Calculated properties

When hexagonal S8TaW3 (space group P-6m2, #187) is calculated with GFN1-xTB (tight binding), the volume is 17.0 Å³/atom.
When orthorhombic ordered Cd0.25Zn0.75 (space group Pmm2, #25) is calculated with PBEsol (remark: doubtful: it relaxed to a cell whose proportions differ from the given one's by over 8%), the volume is 15.3 Å³/atom.
We ran SevenNet-l3i5 (machine-learned potential) on orthorhombic Nb3Ru4Ti (space group Cmmm, #65) (-1% uniaxial strain along [100]) and found that its volume is 15.7 Å³/atom.
When orthorhombic Pb4SSe2Te (space group Pmm2, #25) (-1.5% biaxial strain in the (001) plane) is calculated with GFN1-xTB (tight binding), the volume is 27.8 Å³/atom.
We ran CHGNet 0.3.0 (machine-learned potential) on Ag2Cd (space group I4/mmm) (remark: doubtful: it relaxed to a cell whose proportions differ from the given one's by over 8%) and found that its volume is 19.2 Å³/atom.
When rhombohedral AlLaO3 (space group R-3c, #167) (+0.8% uniaxial strain along [1-100]) is calculated with MACE-MPA-0 (machine-learned potential), the volume is 11.2 Å³/atom. Measurements on unstrained AlLaO3 (R-3c) find a volume of 10.85 Å³/atom (diffraction).
We ran PBEsol on SbGa2P3 (space group I-4m2) and found that its volume is 23.0 Å³/atom.
When orthorhombic ReW3 (space group Immm, #71) is calculated with PBEsol, the volume is 15.4 Å³/atom.
We ran r2SCAN+D4 on chalcopyrite MgN2Si (space group I-42d, #122) and found that its volume is 10.5 Å³/atom.
When monoclinic Cd5SSe5Zn (space group Cm, #8) (+1.2% uniaxial strain along [010]) is calculated with PET-OMat-S (machine-learned potential), the volume is 28.3 Å³/atom.
When rhombohedral HfN5Nb2Zr2 (space group R3m, #160) (+1.6% biaxial strain in the (0001) plane) is calculated with MACE-MPA-0 (machine-learned potential), the volume is 11.8 Å³/atom.
We ran GFN1-xTB (tight binding) on monoclinic B6N5P (space group Cm, #8) (-1.2% biaxial strain in the (001) plane) and found that its volume is 6.8 Å³/atom.
We ran PBEsol on orthorhombic BiInNi2 (space group Immm, #71) (remark: doubtful) and found that its volume is 17.0 Å³/atom.
We ran PET-OMAD-S (machine-learned potential) on monoclinic Ge3Si2Sn (space group Cc, #9) and found that its volume is 23.3 Å³/atom.
We ran PBE+U on tetragonal K6Mn2O5 (space group P42/mnm, #136) and found that its volume is 22.1 Å³/atom.
When tetragonal CaO6Ti2Zn (space group P4/mmm, #123) is calculated with rigid-ion Morse (force field), the volume is 11.3 Å³/atom.
We ran PET-OMat-S (machine-learned potential) on orthorhombic GeSiTiZr (space group Pmm2, #25) and found that its volume is 17.2 Å³/atom.
We ran SevenNet-0 (machine-learned potential) on monoclinic GeIrPd3Si3 (space group Pm, #6) and found that its volume is 15.2 Å³/atom.
We ran LDA on orthorhombic Ag5Cl2PS4 (space group Amm2, #38) and found that its volume is 19.6 Å³/atom. As measured, it has a volume of 21.53 Å³/atom (diffraction).
We ran GFN1-xTB (tight binding) on SiGe (space group Ama2) (-1% uniaxial strain along [010]) and found that its volume is 23.0 Å³/atom.
We ran Tersoff (force field) on SiC (space group Cm) (+1.6% uniaxial strain along [010]) (remark: doubtful: it relaxed to a cell whose proportions differ from the given one's by over 8%) and found that its volume is 11.4 Å³/atom. Experimentally, unstrained SiC (R3m) has a volume of 10.35 Å³/atom (diffraction).
We ran MACE-MPA-0 (machine-learned potential) on rhombohedral CoCu4Ru (space group R-3m, #166) and found that its volume is 15.1 Å³/atom.
When hexagonal AgAu4Pd (space group P-6m2, #187) (at 3 GPa) is calculated with PET-MAD-S 1.6 (machine-learned potential), the volume is 17.1 Å³/atom.
We ran PET-OMAD-S (machine-learned potential) on orthorhombic ordered Zr0.5Ti0.5Si (space group Pmc21, #26) (+1% uniaxial strain along [001]) and found that its volume is 16.1 Å³/atom.